DFT results

ordered CuI₀.₅Br₀.₅ [P3m1, No. 156]; r2SCAN+D4; magnetic moment: 0.0 μB per atom
Cl3 O1 Ta1 [Immm, No. 71]; r2SCAN, of the electrons alone, at long wavelengths; birefringence: 0.180; RI: 1.926
bismuth oxysulfide [Pnnm, No. 58]; r2SCAN+rVV10, averaged at 300 K; average effective mass of holes: 1.03 m_e
Ba1 Cu1 Sc1 Te3 [Cmcm, No. 63]; DFT-HSE06; calculated smallest direct gap: 1.28 eV; density: 5.90 g/cm3; E_compound − E_competing phases: -26 meV atom⁻¹
YbMgS2 [R-3m]; DFT-HSE06; calculated band-gap energy: 1.7 eV
silver tetrafluoroaurate [I4/mcm, No. 140]; r2SCAN+rVV10; density: 7.36 g/cm3; E_compound − E_competing phases: -80 meV atom⁻¹; cohesive energy Ec: 3.05 eV atom⁻¹
As1 Se1 Th1 [P4/nmm, No. 129]; r2SCAN+rVV10, for the best-conducting or the mean polarisation; lowest plasmon energy (best-conducting or mean polarization): 17.50 eV
NbSe2Br2 [P-1]; an independent-particle absorption spectrum (r2SCAN, shifted to HSE06's gap) (remark: by direct transitions alone, 0.14 eV above the indirect gap); optical absorption edge taken at α = 1 μm⁻¹: 1.84 eV
Cu9 Ga13 S24 [P-4, No. 81]; derived from a calculation of effective masses (r2SCAN on HSE06+D3's structure, without spin-orbit coupling); average intralayer effective mass of electrons at the r²SCAN level: 0.22 m_e
Na1 S2 Se4 Th2 [Immm, No. 71]; r2SCAN+rVV10; width of the photon-energy range with indefinite permittivity: 1.86 eV; chroma C*: 11; CIELAB L*: 63; a* value: 4; CIELAB yellow-blue coordinate b*: 10; smallest principal value of ħω_p: 0.10 eV
O3 Sn1 Zr1 [R3m, No. 160]; r2SCAN+rVV10; atomic volume: 15 Å³/atom
H2 Na1 Pd3 [Cmmm, No. 65]; DFT-r2SCAN; formation energy per atom: -0.2 eV atom⁻¹
Ag1 Lu1 S2 [Pnma, No. 62]; r2SCAN with independent particles and HSE06's gap, at long wavelengths; static birefringence Δn (IPA): 0.082; static refractive index in the independent-particle approximation: 2.51
Cu4 K1 Se4 [P-3m1, No. 164]; DFT-r2SCAN; calculated band-gap energy: 0.0 eV
K3 Li2 P4 Th3 [R-3m, No. 166]; r2SCAN+rVV10; formation energy per atom: -1.0 eV atom⁻¹
NaTaSeS [P3m1]; DFT-r2SCAN; formation energy per atom: -1.2 eV atom⁻¹
Ba1 Cd1 H1 Tl1 [P4/nmm, No. 129], wavelength: 633, thickness: 10; DFT-r2SCAN; smallest principal value of ħω_p: 1.40 eV; reflectivity R(λ = 633 nm): 41 %; plasmonic quality factor −ε1/ε2 at 633 nm: 0.00; CIELAB L*: 70; a* value: 2; CIELAB yellow-blue coordinate b*: -7
Ba1 F6 Mg2 [Fm-3m, No. 225]; r2SCAN+rVV10; atomic volume: 14 Å³/atom
rubidium tantalate [R3m, No. 160]; DFT-HSE06; magnetic moment: 0.0 μB per atom
Ba1 I1 Po1 [P4/nmm, No. 129]; r2SCAN+rVV10; magnetic moment: 0.0 μB per atom
Ag1 O2 [P4₂/mnm, No. 136]; DFT-r2SCAN; atomic volume: 12 Å³/atom
Cl1 P1 Zn2 [Pna2₁, No. 33]; DFT-r2SCAN; calculated band-gap energy: 2.5 eV
copper(II) selenide [P4/nmm, No. 129]; DFT-PBEsol; atomic volume: 18 Å³/atom; vs lab value: CuSe (P63/mmc): volume 19.31 Å³/atom (diffraction)
F7 Zn3 [Cmmm, No. 65]; r2SCAN+rVV10; atomic volume: 13 Å³/atom